r2SCAN gives KInS2 (Pna21) (-1% isotropic strain within the (100) plane) a mean atomic volume of 28.3 Å³/atom. As measured, unstrained KInS2 (C2/c) has a volume of 27.91 Å³/atom (diffraction).
r2SCAN+D3(BJ) predicts that C30H36Br2N2O4 (P-1) (pressure: 1.5 GPa) has a mean atomic volume of 8.3 Å³/atom. As measured, C30H36Br2N2O4 (P-1) at ambient pressure has a volume of 9.52 Å³/atom (153 K, diffraction).
PBEsol predicts that MgMnCu4Al2 (P4/mmm) (remark: not the ground state) has a mean atomic volume of 13.1 Å³/atom.
PBEsol gives La2FeHgO6 (R3) (R3 configuration, 43% heteroatomic pairs) a mean atomic volume of 13.2 Å³/atom.
PET-OMat-S (machine-learned potential) predicts that TaAs2PO10 (Fmmm) (at 8 GPa) has a mean atomic volume of 9.7 Å³/atom.
r2SCAN predicts that In2Ga2P3As (P3m1) has a mean atomic volume of 23.6 Å³/atom.
r2SCAN predicts that TiWRu3Co3 (P-4m2) (+2% isotropic strain within the (100) plane) has a mean atomic volume of 12.9 Å³/atom.
HSE06+D3 predicts that carbon tetrafluoride phase II (pressure: 2 GPa) has a mean atomic volume of 11.3 Å³/atom. When CF4 (C2/c) at ambient pressure is measured, the volume is 13.32 Å³/atom (diffraction).
CHGNet 0.3.0 (machine-learned potential) predicts that Fe14AlSn (Cmmm) (-2% isotropic strain within the (010) plane) has a mean atomic volume of 11.9 Å³/atom.
r2SCAN gives W2Mo2CrN5 (P3m1) a mean atomic volume of 9.8 Å³/atom.
PBEsol gives TiNiCo6 (P4/mmm) (P4/mmm configuration, 67% heteroatomic pairs) a mean atomic volume of 10.8 Å³/atom.
MACE-MPA-0 (machine-learned potential) gives Mn2S3 (R-3c) a mean atomic volume of 16.3 Å³/atom.
PBEsol gives MnCo4Ge6 (I-42m) a mean atomic volume of 14.2 Å³/atom.
r2SCAN predicts that MgCdZn4S6 (Cm) has a mean atomic volume of 21.0 Å³/atom.
r2SCAN+rVV10 gives SbGaSeTe2 (R3m) (pressure: 4 GPa) a mean atomic volume of 25.7 Å³/atom.
PET-OMat-S (machine-learned potential) predicts that Y5CoHg4 (P4/mmm) (pressure: 1 GPa) has a mean atomic volume of 24.1 Å³/atom.
optPBE-vdW predicts that C9H11NO3 (P1) has a mean atomic volume of 9.3 Å³/atom. Measurements on it find a volume of 9.32 Å³/atom (173 K, diffraction).
r2SCAN predicts that CoPd7 (Fm-3m) has a mean atomic volume of 14.6 Å³/atom.
r2SCAN gives LaRhPdSbAs (P4/nmm) (-4.5% isotropic strain within the (001) plane) a mean atomic volume of 19.9 Å³/atom.
r2SCAN+rVV10 gives In4Al2N3Sb3 (P3m1) (pressure: 1 GPa) a mean atomic volume of 20.2 Å³/atom.
PBEsol gives Mn4RuGe (Cmmm) (remark: doubtful) a mean atomic volume of 11.9 Å³/atom.
HSE03 gives TaNi2B4 (Immm) (pressure: 4.5 GPa) a mean atomic volume of 8.4 Å³/atom.
LDA predicts that Tl2SCl4Br2 (I4/mmm) has a mean atomic volume of 24.4 Å³/atom.
PBEsol gives hexagonal dichromium nitride (uniaxial strain ∥ [0001]: -0.8%) a mean atomic volume of 9.4 Å³/atom. Experimentally, unstrained Cr2N (P-31m) has a volume of 9.97 Å³/atom (diffraction).
PBEsol predicts that tetragonal CaTiO3 (I4/mcm) has a mean atomic volume of 11.1 Å³/atom. Measurements on it find a volume of 11.76 Å³/atom (298 K, diffraction).
HSE06 gives TiWN (P4/nmm) a mean atomic volume of 11.8 Å³/atom.
LDA predicts that Sc2InSe (P63/mmc) has a mean atomic volume of 21.0 Å³/atom.
PBEsol gives Ca2CuAgCoO2S2 (I-4m2) a mean atomic volume of 14.4 Å³/atom.
r2SCAN gives Ba2CuAsBi (Cmc21) a mean atomic volume of 33.3 Å³/atom.
rVV10 gives carbon dioxide-III (Cmce) (remark: doubtful: two programs disagree under rVV10) a mean atomic volume of 13.7 Å³/atom. Measurements on CO2 (Pa-3) find a volume of 14.82 Å³/atom (150 K, diffraction).
PBEsol gives CdPtAu6 (I4/mmm) a mean atomic volume of 16.9 Å³/atom.
HSE06 predicts that FeGa2Al6 (P-62m) has a mean atomic volume of 15.7 Å³/atom.